Calculated properties

When C1 Ca6 Mg2 (Fm-3m) is calculated with SOGGA (remark: without LO-TO splitting), the maximum zone-center phonon frequency (no LO-TO splitting) is 388 1/cm.
We ran GGA-PBEsol on As1 Mg2 P1 Sr1 (P3m1) and found that its elastic modulus C13 is 27.95 GPa, its elastic modulus C33 is 94.64 GPa, its elastic modulus C44 is 44.95 GPa, its polycrystalline Poisson's ratio ν (Hill average) is 0.204, its longitudinal sound speed in the polycrystalline material is 5.608 km/s and its polycrystalline shear wave velocity is 3.420 km/s.
We ran SevenNet-0 (machine-learned potential) on Al1 Cu2 O1 Se3 Tl1 (P1) and found that its ΔE_f is -0.6 eV/atom.
When Ba1 Ca1 S2 (R-3m) (constrained to the SrCaS2 lattice) is calculated with HSE06 hybrid DFT, the calculated band gap E_g is 2.8 eV.
When 2H-silicon carbide ((11-20) plane strained biaxially by -1.5%) is calculated with r2SCAN+rVV10, the strain energy E_s is 8.711 meV atom⁻¹ and the direction-averaged in-plane stress σ_ip (positive for tension) is -9.107 GPa.
We ran GGA-PBEsol on Al1 Cu1 Ir1 Nb1 (F-43m) and found that its incompressibility is 215 GPa.
We ran AM05 on Cl6 Rb1 Sb1 Sr1 (P312) and found that its atomic volume is 37 A^3/atom.
We ran r2SCAN meta-GGA on Fe1 Ga2 Mn1 (P4/mmm) (remark: doubtful) and found that its atomic volume is 13 A^3/atom.
We ran RPA@r2SCAN on Li5PO (P4/mmm) and found that its ΔE_f is -1.2 eV/atom.
When rock-salt TaC (Fm-3m) (+4.5% uniaxial strain along [110]) is calculated with GGA-PBEsol, the electron-phonon coupling parameter is 0.869 and the electron MFP at 300 K is 4.122 nm. Experiment gives unstrained TaC (rock salt, Fm-3m) an electron–phonon coupling constant of 0.65 (powder, by McMillan's formula, specific heat and Tc with McMillan formula).
When antiperovskite Ti3InN ((001) plane strained biaxially by -2%) is calculated with rVV10, the atomic volume is 15 A^3/atom.
We ran rVV10 on β-gallium(II) selenide and found that its softest optical mode frequency at q = 0 (negative if unstable) is 20.89 1/cm, its average lattice thermal conductivity at 300 K is 11.54 W m-1 K-1, its lattice contribution to the thermal conductivity normal to the c axis at 300 K is 16.45 W m-1 K-1 and its direction-averaged lattice contribution to the thermal conductivity at 300 K with every element isotopically pure is 11.98 W m-1 K-1. Experimentally, GaSe (P-6m2) has a thermal conductivity of 2 W/(m K) (single crystal, along c, 300 K, read from curves of Guseinov & Rasulov 1966). Experimentally, GaSe (phase not stated) has a thermal conductivity of 9 W/(m K) (in the basal plane).